Calculated properties

compound & symmetry & system & method & remark & result & experiment \\
\hline
PtPd$_{3}$SiGe$_{3}$ & Pm & - & vdW-DF2 & - & N(E) within ~0.2 eV of E$_{F}$ 0.375 states/eV per atom & - \\
α-silicon nitride & - & +1% (0001) biaxial strain & PET-MAD-S 1.6 (machine-learned potential) & - & energy difference ΔE with respect to the unstrained lattice 3.064 meV/atom; mean in-plane normal stress in the tension-positive convention 4.659 GPa & - \\
Li$_{2}$ZrSO$_{6}$ & R3 & - & PET-OMat-S+D3(BJ) (machine-learned potential) & - & Hill-averaged shear modulus G$_{H}$ 102.5 GPa; Young's modulus (Voigt–Reuss–Hill average) 251.7 GPa; single-crystal elastic constant C11 277.1 GPa; single-crystal elastic constant C12 49.01 GPa; single-crystal elastic constant C13 118.0 GPa; single-crystal elastic constant C33 269.1 GPa & - \\
hexagonal cadmium selenide & - & - & DFT-PBE & - & Hill-averaged shear modulus G$_{H}$ 14.91 GPa; Young's modulus (Voigt–Reuss–Hill average) 40.32 GPa; single-crystal elastic constant C11 66.51 GPa; single-crystal elastic constant C12 37.93 GPa; single-crystal elastic constant C13 31.19 GPa & shear modulus = 15.3 GPa, Young's modulus = 50 GPa, C11 = 74.1 GPa (hexagonal, single crystal, 298 K), C12 = 46.09 GPa (single crystal, 300 K), C13 = 39.3 GPa (at room temperature, on a single crystal) \\
Pb4AsTe2Br & P-1 & P-1 order & PET-OMAD-S (machine-learned potential) & - & bulk modulus 36 GPa & - \\
Ge$_{2}$Si$_{2}$C & R3m & - & GFN1-xTB (tight binding) & - & mean atomic volume 18.4 Å³/atom & - \\
lead(II) selenide & - & two-dimensional structure & DFT-r2SCAN & - & computed E$_{gap}$ 1.66 eV & - \\
aluminum nitride & - & two-dimensional structure, biaxial in-plane strain ε = +0.8% & rev-vdW-DF2 & without LO-TO splitting & highest optical phonon frequency at Γ 832 cm⁻¹ & - \\